Simulation summary

Crystal & Symmetry & System & Theory & Result & experiment \\
\hline
Nb₃Ru & #63 & - & DFT (r2SCAN) & lattice parameter a 6.453 Å; unit cell dimension b 9.083 Å; c-axis length 4.558 Å; crystallographic density D_x 9.441 g/cm3; mean nearest-neighbour (NN) spacing 2.779 Å; shortest bond length from Nb to its first coordination sphere 2.778 Å & - \\
Pd₆NiBi & #123 & - & DFT-PBEsol & lattice parameter a 3.973 Å; c-axis length 7.710 Å; crystallographic density D_x 12.36 g/cm3; mean nearest-neighbour (NN) spacing 2.708 Å & - \\
Bi₂TeO₆ & #41 & ε_biax = -1.5% in the (001) plane & DFT (r2SCAN) & lattice parameter a 5.304 Å; unit cell dimension b 16.45 Å; c-axis length 5.439 Å; crystallographic density D_x 8.982 g/cm3; mean nearest-neighbour (NN) spacing 2.047 Å; shortest bond length from O to its first coordination sphere 1.864 Å & - \\
Sn2TiO4 & P42/mbc & - & hybrid DFT (HSE06) & lattice parameter a 8.539 Å; c-axis length 5.912 Å; crystallographic density D_x 5.382 g/cm3; mean nearest-neighbour (NN) spacing 2.003 Å & a = 8.492, c = 5.923 Å (X-ray diffraction) \\
AgPbOBr & P4/nmm & at 3 GPa & r²SCAN+rVV10 & lattice parameter a 3.880 Å; c-axis length 12.38 Å; crystallographic density D_x 7.322 g/cm3; mean nearest-neighbour (NN) spacing 2.516 Å; shortest bond length from O to its first coordination sphere 2.289 Å; longest O bond length in the first coordination shell 2.289 Å & - \\
Ba2Ag4Sn2SeS5Te2 & P1 & - & DFT-PBEsol & lattice parameter a 7.045 Å; unit cell dimension b 7.367 Å; c-axis length 8.287 Å; crystallographic density D_x 5.569 g/cm3; mean nearest-neighbour (NN) spacing 2.572 Å & - \\
Hf₂MnPt₉ & #123 & ferromagnetically ordered & DFT-PBEsol & lattice parameter a 3.954 Å; c-axis length 11.84 Å; crystallographic density D_x 19.45 g/cm3; mean nearest-neighbour (NN) spacing 2.777 Å & - \\
C₂₀H₁₄F₄O₄ & #2 & at a pressure of 0.5 GPa & r²SCAN+D3(BJ) & lattice parameter a 3.881 Å; c-axis length 10.44 Å; crystallographic density D_x 1.647 g/cm3; mean nearest-neighbour (NN) spacing 1.174 Å; shortest bond length from C to its first coordination sphere 1.078 Å; longest C bond length in the first coordination shell 1.494 Å & - \\
Ba₂OsP₂ & #139 & at a pressure of 2 GPa & DFT (r2SCAN) & lattice parameter a 4.548 Å; c-axis length 14.32 Å; crystallographic density D_x 5.908 g/cm3; mean nearest-neighbour (NN) spacing 2.598 Å; shortest bond length from Os to its first coordination sphere 2.199 Å; longest Os bond length in the first coordination shell 2.199 Å & - \\
NbAs2 & C2/m & -1.2% biaxial strain in the (001) plane & DFT (r2SCAN) & lattice parameter a 9.258 Å; unit cell dimension b 3.374 Å; c-axis length 7.848 Å; crystallographic density D_x 7.514 g/cm3; mean nearest-neighbour (NN) spacing 2.592 Å; shortest bond length from Nb to its first coordination sphere 2.664 Å & NbAs2 (C2/m): a = 9.354, b = 3.381, c = 7.799 Å (on the paper's own axes); unstrained NbAs2 (monoclinic, C2/m): density = 7.41 g/cm³ \\
In₄SnSe₈ & #160 & - & DFT (r2SCAN) & lattice parameter a 7.963 Å; c-axis length 19.47 Å; crystallographic density D_x 5.637 g/cm3; mean nearest-neighbour (NN) spacing 2.648 Å & - \\
TiNbMo₁₄ & #65 & -1.5% strain applied along the [001] axis & DFT (r2SCAN) & lattice parameter a 6.346 Å; unit cell dimension b 9.019 Å; c-axis length 8.794 Å; crystallographic density D_x 9.792 g/cm3; mean nearest-neighbour (NN) spacing 2.703 Å; shortest bond length from Ti to its first coordination sphere 2.740 Å & - \\